| Compound | Space group | System | Method | Cell volume per atom [Å3/atom] | measured |
|---|---|---|---|---|---|
| Al3GaInSb5 | #44 | - | PET-MAD-S 1.6 (machine-learned potential) | 30.4 | - |
| AgNa2RbSO | #31 | - | HSE06 | 24.5 | - |
| SiC | Cmmm | - | GFN1-xTB (tight binding) | 15.3 | SiC (R3m): volume = 10.36 Å³/atom (diffraction) |
| Al2RuSc3 | #123 | - | mBEEF | 18.2 | - |
| β-ruthenium tetraphosphide | #2 | - | SevenNet-l3i5 (machine-learned potential) | 15.8 | volume = 15.44 Å³/atom (diffraction) |
| Al3Ca | #225 | - | LDA | 19.3 | - |
| NbTa2V3C6 | #99 | - | r2SCAN | 10.2 | - |
| Cd2BeTe3 | #156 | - | r2SCAN | 30.9 | - |
| InRh4TiMg2 | #123 | - | SCAN+rVV10 | 14.7 | - |
| BiAlBa2O6 | #225 | - | HSEsol | 12.9 | - |
| RhZnScO4 | #74 | (100) in-plane biaxial strain of +1.5% | r2SCAN | 11.5 | - |
| wurtzite zinc monoselenide | - | - | r²SCAN+D4 | 22.5 | volume = 22.39 Å³/atom (diffraction) |
| zinc aluminate spinel | - | - | mBEEF | 9.5 | volume = 9.44 Å³/atom (diffraction) |
| Ru3Al2Si | P4/mmm | - | SevenNet-0 (machine-learned potential) | 13.2 | - |
| La2MgGeO6 | #148 | - | r2SCAN | 11.7 | - |
| orthorhombic perovskite barium metatitanate | - | - | optPBE-vdW | 13.4 | volume = 12.85 Å³/atom (diffraction) |
| Zn2CdBe2S5 | #160 | P = 16 GPa | PBEsol | 15.6 | - |
| BaSr2SnC | P4/mmm | - | HSE06 | 31.5 | - |
| AgV4GaC2 | P-6m2 | - | HSE06 | 12.0 | - |
| α-quartz silicon(IV) oxide | - | - | LDA | 12.2 | volume = 12.57 Å³/atom (diffraction) |
| ZrMoZn4 | F-43m | - | LDA | 14.3 | - |
| PtTi2SSe5 | #156 | P = 4 GPa | r²SCAN+rVV10 | 19.7 | - |
| InCl2Br | #8 | - | r²SCAN+D3(BJ) | 28.5 | - |
| NbTaCa4N6 | #5 | - | r2SCAN | 15.3 | - |